Calculated properties

Crystal & Symmetry & System & Functional & Remark & Result & experimental value \\
\hline
triclinic Na2H4NiSe2O10 & P-1, No. 2 & +2% (100) biaxial strain & DFT-PBE & - & highest spin moment of any atom 1.609 μ_B; E(ε) − E(0) 1.523 meV/atom; average in-plane stress (tensile positive) 1.368 GPa & - \\
tetragonal PbFe2SnO6 & P4/mmm, No. 123 & - & DFT-PBEsol & - & highest spin moment of any atom 2.531 μ_B & - \\
EuAg5 & P6/mmm & +1% biaxial strain in the (0001) plane & DFT-PBE & - & highest spin moment of any atom 6.613 μ_B; E(ε) − E(0) 1.187 meV/atom; average in-plane stress (tensile positive) 0.931 GPa & - \\
tetragonal manganese sulfide (MnS) & I-4m2, No. 119 & - & r2SCAN+rVV10 & - & highest spin moment of any atom 4.238 μ_B & MnS (α, Fm-3m): ordered moment 5 μB (for Mn, 4.2 K) \\
orthorhombic CsCdFeF6 & Imma, No. 74 & - & PBE+U & - & highest spin moment of any atom 4.420 μ_B & - \\
LaBiFe2O6 & R32 & spins alternating (0001) planes & DFT-PBE & - & highest spin moment of any atom 3.783 μ_B & - \\
orthorhombic Ag2Tl3MnF9 & Pmc21, No. 26 & - & PBE+U & - & highest spin moment of any atom 3.170 μ_B & - \\
clinopyroxene CaCoSi2O6 & - & [010] axis strained uniaxially by +2% & DFT-r2SCAN & - & highest spin moment of any atom 2.709 μ_B; E(ε) − E(0) 1.571 meV/atom; axial stress under uniaxial loading (tensile positive) 2.549 GPa & CaCoSi2O6 (C2/c): ordered moment 3.3 μB (for Co, give or take 0.15, by neutron diffraction, on a powder) \\
CsCl-type MnPd & - & +1.5% (001) biaxial strain & SCAN & doubtful: the cells may differ in a second way, such as a distortion that only some of them made, so their differences needn't come from the stated change & highest spin moment of any atom 4.104 μ_B & unstrained MnPd (P4/mmm): ordered moment 4.4 μB (for Mn, neutron diffraction) \\
hexagonal Ca4Ni3F14 & P-62m, No. 189 & - & PBE+U & - & highest spin moment of any atom 1.830 μ_B & - \\
monoclinic V6Mo2FeO18 & C2, No. 5 & - & DFT-r2SCAN & - & highest spin moment of any atom 3.540 μ_B & - \\
monoclinic Li5VO5 & C2/c, No. 15 & - & PBE+U & - & highest spin moment of any atom 0.000 μ_B & - \\
CdMg2CoO4 & Pm & - & DFT-PBEsol & - & highest spin moment of any atom 2.509 μ_B & - \\
sidorenkite (Na3MnCPO7) & - & [001] axis strained uniaxially by -2% & PBE+U & - & highest spin moment of any atom 4.633 μ_B & - \\
orthorhombic iron antimonate (FeSbO4) & Cmmm, No. 65 & - & DFT-HSE06 & - & highest spin moment of any atom 4.074 μ_B & - \\
orthorhombic Fe2Mo2O7 & Fdd2, No. 43 & - & DFT-r2SCAN & - & highest spin moment of any atom 3.620 μ_B & - \\